{"compound": "PbZnTe2", "space_group": "R-3m", "method": "DFT-PBEsol", "E_form [eV/atom]": -0.24}
{"compound": "cobalt monosilicide", "space_group": "Fm-3m", "method": "DFT-PBE", "ρ [g/cm^3]": 5.707, "⟨dNN⟩ [Å]": 2.331, "cell parameter a [Å]": 4.661, "closest interatomic contact involving cobalt [Å]": 2.331, "measured": "CoSi (FeSi type, P213): density = 6.571 g/cm³ (X-ray)"}
{"compound": "NbMo3", "space_group": "Cmmm", "method": "LDA+SOC", "calculated band gap [eV]": 0.00}
{"compound": "VWN2", "space_group": "P-6m2", "method": "DFT-PBE", "E_form [eV/atom]": -0.71}
{"compound": "Fe7Co6Ni", "space_group": "P2/m", "system": "biaxial ε∥ = +0.5%, (001) plane", "method": "revPBE", "total magnetic moment per atom [μB/atom]": 2.23}
{"compound": "Cs2NaScBr6", "space_group": "Fm-3m", "system": "lattice fixed to that of Cs2NaScI6", "method": "DFT-HSE06", "calculated direct band gap [eV]": 4.636}
{"compound": "Ni4TiSiO8", "space_group": "F-43m", "system": "+1.6% uniaxial strain parallel to [001]", "method": "vdW-DF2", "total magnetic moment per atom [μB/atom]": 0.57}
{"compound": "SrPbPBr", "space_group": "Pmm2", "method": "LAK", "E_form [eV/atom]": -1.03}
{"compound": "ordered Sc0.8In0.2N", "space_group": "R-3m", "system": "biaxial ε∥ = -3%, (0001) plane", "method": "DFT-PBE", "εzz (z normal to the (0001) plane) [%]": 1.416}
{"compound": "vacancy-ordered double perovskite potassium hexabromostannate", "space_group": "Fm-3m", "method": "DFT-PBE", "remark": "without LO-TO splitting", "ω_max(Γ) [cm⁻¹]": 202}
{"compound": "cubic cadmium telluride", "system": "biaxial ε∥ = -2.4%, (001) plane", "method": "SCAN", "volume per atom [Å3/atom]": 33.9, "measured": "unstrained CdTe (F-43m): volume = 34.01 Å³/atom (diffraction)"}
{"compound": "Mg2AsBr", "space_group": "R3m", "method": "SevenNet-0+D3(BJ) (machine-learned potential)", "lowest ω_opt(Γ) (< 0 if imaginary) [cm⁻¹]": -27.98}